DFT-PBEsol predicts that hexagonal InN (P63/mmc) has a mean atomic volume of 12.9 Å3/atom. Experiment gives InN (P63mc) a volume of 15.39 Å³/atom (diffraction). revPBE gives rhombohedral ordered Cd0.5Hg0.5S0.5Se0.5 (R3m) (under biaxial strain of -2% in the (0001) plane) a mean atomic volume of 27.8 Å3/atom. PET-OMat-S (machine-learned potential) predicts that γ-Ca2SiO4 (Pnma) (under biaxial strain of -1% in the (100) plane) has a mean atomic volume of 14.0 Å3/atom. Measurements on unstrained Ca2SiO4 (Pnma) find a volume of 13.81 Å³/atom (diffraction). vdW-DF-C09 gives orthorhombic P (Cmce) (at 2 GPa) a mean atomic volume of 16.9 Å3/atom. Experiment gives P (Cmce) at ambient pressure a volume of 19.03 Å³/atom (293 K, diffraction). PET-OMAD-S (machine-learned potential) predicts that tetragonal ordered KTa0.5Nb0.5O3 (P4/mmm) (at 4 GPa) has a mean atomic volume of 12.4 Å3/atom. DFT-PBE predicts that rhombohedral Ru3Fe3S8 (R-3m) has a mean atomic volume of 16.2 Å3/atom. DFT-PBEsol predicts that KNbO3 (P4mm) has a mean atomic volume of 12.8 Å3/atom. Experimentally, it has a volume of 12.98 Å³/atom (diffraction). DFT-PBEsol predicts that cubic LiCr2O4 (Fd-3m) has a mean atomic volume of 9.7 Å3/atom.